trigonal CdMgTe3Zn (P3m1, no. 156); GLLB-SC; calculated Eg 1.76 eV
monoclinic ordered Hf0.5Zr0.5O2 (C2/m, no. 12); r²SCAN; calculated Eg 4.69 eV
tetragonal Ge2LaPd2 (I4/mmm, no. 139), (100) slab, 6.5 Å film; GGA-PBE; calculated Eg 0.00 eV; vs experimental value: bulk Ge2LaPd2 (I4/mmm): band gap = 0 eV (a metal, no gap)
WMoS2Se2 (Pm), sheet, 3 layers; HSE06@PBE (remark: doubtful: the step to a band edge, which was taken from another method's bands, may not hold here); calculated Eg 0.65 eV; vs experimental value: WMoS2Se2 (alloy, P63/mmc): optical gap = 1.74 eV (nanostructure, UV-Vis absorbance)
hexagonal C2SiTi (P6_3mc, no. 186); GGA-PBEsol; calculated Eg 0.99 eV
monoclinic PtS4Sn (C2/m, no. 12), two-dimensional crystal, 1 layer; HSE; calculated Eg 2.15 eV
Al2PAs (P3m1), (11-20) surface, 11.8 Å film; GGA-PBEsol; calculated Eg 1.54 eV
tetragonal HfN2Sc (P4/mmm, no. 123); HSE03; calculated Eg 0.00 eV
trigonal CGeSiSn (P3m1, no. 156), (11-20) slab, 3.7 Å film; GGA-PBEsol; calculated Eg 0.75 eV
Sn2GeSe6 (R-3), sheet, 1 layer; MS2; calculated Eg 0.72 eV
monoclinic AgAsO3 (C2/c, no. 15); HSE06@PBE; calculated Eg 2.24 eV
rhombohedral SbScSe2Te (R3m, no. 160), two-dimensional crystal, 3 layers; r2SCAN+rVV10; calculated Eg 0.00 eV
cubic Cu4OSe (P-43m, no. 215); HSE; calculated Eg 2.53 eV
In4Se3S (Pm), sheet, 1 layer; r2SCAN+rVV10; calculated Eg 2.07 eV
Hg2PBr (R3m); PW91; calculated Eg 0.00 eV
tetragonal ordered Ge0.5Si0.5O2 (P-42_1m, no. 113), (001) slab, 11.1 Å film; HSE06@PBE; calculated Eg 2.78 eV
trigonal AlAsGaN (P3m1, no. 156), (11-20) slab, 3.5 Å film; GGA-PBEsol; calculated Eg 2.18 eV
trigonal PtSn3Te8 (P-3m1, no. 164), (10-10) slab, 11.1 Å film; GGA-PBEsol; calculated Eg 0.00 eV
PbO (P4/nmm), sheet, 4 layers; RPBE; calculated Eg 1.56 eV; vs experimental value: bulk PbO (tetragonal, P4/nmm): band gap = 1.9 eV (indirect)
Ti3Ta3Ru4Cu2 (P-3m1); GGA-PBEsol; calculated Eg 0.00 eV
3R-molybdenum disulfide (R3m, no. 160), two-dimensional crystal, 3 layers; GGA-PBE; calculated Eg 0.98 eV
monoclinic Al4F3N3 (C2, no. 5), (100) slab, 12.3 Å film; HSE06@PBE; calculated Eg 2.83 eV
tetragonal Be3Ni (I4/mmm, no. 139), (100) slab, 6.3 Å film; GGA-PBE; calculated Eg 0.00 eV
trigonal zinc silicon nitride (P3m1, no. 156), (11-20) slab, 9.1 Å film; PW91; calculated Eg 1.05 eV